orthorhombic LiHg2AlO4 in Pma2; DFT (r2SCAN); volume 14 Å³/atom
tetragonal AgCu2SbSe4 in I-42m; DFT (r2SCAN); energy of formation -0.2 eV/atom
TiTaP2 in R-3m; DFT (r2SCAN); volume 16 Å³/atom
monoclinic AlTi9N12 in C2/m; DFT (r2SCAN); energy of formation -1.7 eV/atom
trigonal ZnGeN2 in P3m1; hybrid DFT (HSE06); energy of formation 0.1 eV/atom
tetragonal BaFeO3 in I4/mmm; hybrid DFT (HSE06); volume 13 Å³/atom; vs experiment: BaFeO3 (R3m): volume = 13.08 Å³/atom (293 K, diffraction)
Mg2Ti7C7O2 in I4/mmm; r2SCAN+rVV10; density 4.62 g/cm³; energy above competing phases 64 meV/atom; cohesive energy 6.82 eV/atom; states at Fermi level 0.10 per eV per atom
CuZnTeI in R3m, (01-18) surface; r2SCAN+rVV10; surface energy 0.4 J/m2
(N2Se2S)(CF3SO3) in P21/c; r2SCAN+rVV10; net moment 0.0 μB/atom
triclinic Mn2Co2GeSi in P1; DFT (r2SCAN); density 7.33 g/cm³; energy above competing phases 13 meV/atom; cohesive energy 4.44 eV/atom; states at Fermi level 0.30 per eV per atom
hexagonal Ti2V2GaC3 in P63/mmc; DFT (r2SCAN); net moment 0.0 μB/atom
trigonal ScSe2 in P-3m1; r2SCAN+rVV10; volume 24 Å³/atom